Computed values

β-K2CrO4 was studied in HSE06+D3, where its calculated Eg^dir equals 4.67 eV. Within LDA, C1b MnNiSb is found to have a magnetic moment of 1.33 Bohr magnetons per atom. Experimentally, it has a saturation moment per atom of 1.31 μB (cubic). Within LAK, NbN (space group Fm-3m) is found to have an effective isotropic shear modulus μ of 125 GPa, a Young's modulus of a randomly oriented polycrystal of 329 GPa, a ν_iso of 0.318, an elastic stiffness coefficient c11 of 652 GPa, an elastic stiffness coefficient c12 of 126 GPa and an elastic stiffness coefficient c13 of 126 GPa. Measurements on it find a shear modulus of 165 GPa (Voigt average of elastic constants measured by neutron scattering), a Young's modulus of 360 GPa (cubic, 298 K), a Poisson's ratio of 0.26 (sound velocity), a C11 of 608 GPa (295 K, neutron scattering) and a C12 of 134 GPa (295 K, neutron scattering). SeCl4 (space group C2/c) was studied in PBE (remark: it relaxed far from the starting structure), where its calculated E_gap equals 3.11 eV. NaCl-type ThS was studied in r²SCAN+rVV10, where its volume equals 23.2 A^3/atom. In the lab, it shows a volume of 22.93 Å³/atom (diffraction). Within RPBE, stibnite (Sb2S3) (remark: it relaxed far from the starting structure) is found to have a highest zone-center phonon frequency with LO-TO splitting of 344 1/cm. gamma-Ge3N4 (space group Fd-3m) (on the r2SCAN structure) was studied in G₀W₀@HSE06, where its calculated E_gap equals 3.91 eV. Br3 In1 (space group #12) was studied in r2SCAN, where its calculated E_gap equals 3.12 eV. Within r²SCAN-L, B1 Pt2 (space group #194) is found to have a magnetic moment of 0.00 Bohr magnetons per atom. double perovskite Ba2MgWO6 (space group #225) was studied in r²SCAN+rVV10, where its E_f equals -3.08 eV atom⁻¹. NaB3O5 (space group P21/c) was studied in rev-vdW-DF2, where its E_f equals -2.48 eV atom⁻¹. In experiments on NaB3O5 (P21/c), the formation enthalpy is -2299.1 kJ/mol (monoclinic, 298 K). N1 Nd1 (space group #225) was studied in PBE, where its E_f equals -1.34 eV atom⁻¹. When N1 Nd1 (Fm-3m) is measured, the formation enthalpy is -73 kcal/mol (NaCl type).